DFT (PBEsol) gives AuZnAl4 [I41/amd] a formation energy from the elements of -0.2 eV atom⁻¹. hybrid DFT (HSE06) gives orthorhombic BaO3Zn2 [Immm] a formation energy from the elements of -1.9 eV atom⁻¹. RPA@r2SCAN gives cubic PtSb2 [Fm-3m] a formation energy from the elements of -0.2 eV atom⁻¹. In experiments on PtSb2 (Pa-3), the formation enthalpy is -161 kJ/mol (at 298 K, by direct synthesis calorimetry). AM05 gives tetragonal RhRuSi2Sr [I-4m2] a formation energy from the elements of -0.8 eV atom⁻¹. DFT (PBEsol) predicts that Co2Al2PbSi [Imma] has a formation energy from the elements of -0.2 eV atom⁻¹. MACE-MPA-0 (machine-learned potential) predicts that tetragonal Cd2GeS4 [I-42m] has a formation energy from the elements of -0.5 eV atom⁻¹. DFT (PBEsol) gives hexagonal CSeY2 [P63/mmc] a formation energy from the elements of -1.2 eV atom⁻¹. WC gives Mg3Ga2O6 [R3m] (remark: doubtful: it includes the strain energy of another functional's geometry) a formation energy from the elements of -2.3 eV atom⁻¹. rSCAN gives orthorhombic GaNi4Y [Cmmm] (remark: doubtful: it includes the strain energy of another functional's geometry) a formation energy from the elements of -0.5 eV atom⁻¹. DFT (PBEsol) gives rhombohedral Pt3Si2 [R-3m] a formation energy from the elements of -0.5 eV atom⁻¹. hybrid DFT (HSE06) gives InGdPtGe2 [I-4m2] a formation energy from the elements of -0.5 eV atom⁻¹. SG4 predicts that tetragonal MgSc2Sn [P4/mmm] has a formation energy from the elements of -0.5 eV atom⁻¹.